{"compound": "LiCa2AsO", "space_group": "P4/mmm, #123", "method": "DFT-r2SCAN", "effective mass of electrons [m0]": 0.24}
{"compound": "CdPb3Te4", "space_group": "Pmm2, #25", "system": "with the lattice vectors of CdHg3Te4", "method": "v2-sregTM", "density of states within about 0.2 eV of the Fermi energy [states/eV per atom]": 0.358}
{"compound": "SrCaS2", "space_group": "R-3m, #166", "method": "r2SCAN+SOC", "directional harmonic mean hole mass ⟨1/m_h*⟩⁻¹ [m0]": 0.563}
{"compound": "Ga4AlPAs4", "space_group": "R3m, #160", "method": "MACE-MPA-0 (machine-learned potential)", "remark": "without LO-TO splitting", "ω_max(Γ) [cm^-1]": 404}
{"compound": "Mg2AuAl3", "space_group": "R-3m", "method": "DFT-PBEsol", "theoretical band gap [eV]": 0.00}
{"compound": "Ba3CaTe4", "space_group": "Cmmm, #65", "method": "DFT-r2SCAN", "static k value": 12.6}
{"compound": "HgCd2S2Se", "space_group": "Imm2, #44", "method": "DFT-HSE06", "theoretical E_g (direct) [eV]": 1.177}
{"compound": "CsRb3Se2", "space_group": "P-4m2, #115", "method": "DFT-r2SCAN", "theoretical band gap [eV]": 2.07}
{"compound": "Ga4NAs2Sb", "space_group": "I-4, #82", "method": "DFT-r2SCAN", "remark": "without LO-TO splitting", "ω_max(Γ) [cm^-1]": 512}
{"compound": "In2GaAlP4", "space_group": "Pm, #6", "system": "-2% uniaxial deformation along [010]", "method": "SCAN+rVV10", "strain energy [meV per atom]": 3.732, "uniaxial tensile stress (negative in compression) [GPa]": -2.605}
{"compound": "NbW", "space_group": "Cmmm, #65", "method": "DFT-PBEsol", "λ_e-ph": 0.272, "mean free path of electrons at room temperature [nm]": 16.31}
{"compound": "InSbGeTe4", "space_group": "R3m", "system": "+2% biaxial strain in the (0001) plane", "method": "DFT-HSE06", "theoretical band gap [eV]": 0.51}
{"compound": "TiCo4Ga", "space_group": "F-43m", "system": "on the lattice of LuCo4Ga", "method": "LDA (VWN)", "net spin moment [μ_B/atom]": 0.62}
{"compound": "Ta3TiN2", "space_group": "P3m1", "method": "DFT-PBEsol", "ρ_calc [g/cm³]": 13.27, "average distance from each atom to its closest neighbor [Å]": 2.134, "a-axis lattice constant [Å]": 3.050, "lattice parameter c [Å]": 9.614, "average Ti-site bond length (3 nearest neighbors) [Å]": 2.095}
{"compound": "MoPd2Au2", "space_group": "P-3m1, #164", "method": "EAM (force field)", "bulk elastic modulus [GPa]": 152}
{"compound": "alpha-V2O5", "space_group": "Pmmn", "system": "+1% biaxial strain in the (001) plane", "method": "DFT-r2SCAN", "a-axis lattice constant [Å]": 3.576, "b-axis length [Å]": 11.63, "ρ_calc [g/cm³]": 3.392, "average distance from each atom to its closest neighbor [Å]": 1.692, "maximum distance from O to its first-shell neighbors [Å]": 2.036, "perpendicular strain ε_⊥ along the (001) normal [%]": -2.131, "expt.": "V2O5 (Pmmn): a = 3.545, b = 11.498, c = 4.345 Å (diffraction, on the paper's own axes); unstrained V2O5 (orthorhombic, Pmmn): density = 3.35 g/cm³"}